Simulation summary

Calculations on a neutral Sb interstitial in KSnSb [P63mc] (24-atom cell) with r²SCAN0 (remark: doubtful) yield a net spin magnetic moment per cell of 0.500 Bohr magnetons and a largest on-site spin moment of 0.142 Bohr magnetons.
Calculations on a neutral Pt vacancy (VPt) in trigonal Ga<sub>3</sub>PdPt<sub>2</sub>Mg<sub>3</sub> [P31m] (27-atom supercell, elemental reference states) with OFR2 (remark: doubtful: it includes the strain energy of another functional's geometry) yield a formation energy E<sub>f</sub> of 2.14 eV.
Calculations on a neutral S interstitial in CdSb6S8I4 [P-1] (38-atom cell) with HSE06 (remark: doubtful: this method may have relaxed the cell to another structure than the given one) yield a calculated largest E<sub>g</sub> near the Fermi energy of 1.781 eV and a calculated energy gap between occupied and unoccupied states of 1.781 eV.
Calculations on Pt substituting for Ir (site 2 of 3) in La4Ir3Ga [Pmm2] (1 in 12) with HSE06 yield a substitutional energy of -1.12 eV.
With SevenNet-l3i5 (machine-learned potential), we obtain for trigonal CoCuK<sub>2</sub>H<sub>6</sub> [P-3m1] a bulk modulus of 25 GPa.
With r²SCAN, we obtain for the (110) surface of Cu2HfSe3 [C2/m] (3.7 Å film) an electron affinity of 4.32 eV.
Calculations on Ga replacing Au (GaAu) in orthorhombic AlAu [Pnma] (x_Ga = 25%) with HSE06 (remark: doubtful: the cells may differ in a second way, such as a distortion that only some of them made, so their differences needn't come from the stated change) yield a near-Fermi-level density of states (DOS, window half-width ≈ 0.4 eV) of 0.222 states/eV per atom.
Calculations on Zr substituting for Lu in CsLuTe2 [P63/mmc] (1 in 8) with HSE06 yield a calculated largest E<sub>g</sub> near the Fermi energy of 1.195 eV, a calculated energy gap between occupied and unoccupied states of 0.000 eV, a net spin magnetic moment per cell of 1 Bohr magnetons and a largest on-site spin moment of 0.550 Bohr magnetons.
With WC, we obtain for tetragonal HfNbO4 [P-421m] a near-Fermi-level density of states (DOS, window half-width ≈ 0.4 eV) of 0.567 states/eV per atom.
Calculations on monoclinic In<sub>2</sub>Te<sub>4</sub>S [C2/m] with rev-vdW-DF2 yield a cell volume per atom of 31.9 Å³/atom.
Calculations on neutral antisite Sn on the Ti sublattice (SnTi) (next to 2 Sn and 10 Ti) in tetragonal SnTi<sub>8</sub> [I4/mmm] (cell size N<sub>atoms</sub> = 27) with BEEF-vdW yield a near-Fermi-level density of states (DOS, window half-width ≈ 0.4 eV) of 1.292 states/eV per atom.
Experiment gives Sc0.2Al0.8N (alloy, P63mc) a band gap of 5.0 eV (film, absorption edge from spectroscopic ellipsometry). Calculations on a neutral Sc vacancy (VSc) in tetragonal ordered Sc<sub>0.2</sub>Al<sub>0.8</sub>N [I-4m2] (cell size N<sub>atoms</sub> = 50) with PBEsol yield a calculated largest E<sub>g</sub> near the Fermi energy of 1.803 eV and a calculated energy gap between occupied and unoccupied states of 0.404 eV.
With v2-sregTM, we obtain for a cubic Zn<sub>2</sub>PtZr(110) slab [F-43m] (8.9 Å thick film) an electron work function of 4.15 eV.
With HSE06, we obtain for a two-dimensional structure of trigonal CrSeBr [P3m1] (number of layers: 2) a magnetization M of 1.00 μ_B/atom.
Calculations on tetragonal Zr<sub>4</sub>NS [I4<sub>1</sub>md] with r²SCAN yield a cell volume per atom of 18.6 Å³/atom.
Calculations on neutral antisite Ag on the Pt sublattice (AgPt) in rhombohedral AgPtF<sub>6</sub> [R-3] (cell size N<sub>atoms</sub> = 32) with r²SCAN yield a near-Fermi-level density of states (DOS, window half-width ≈ 0.4 eV) of 0.500 states/eV per atom.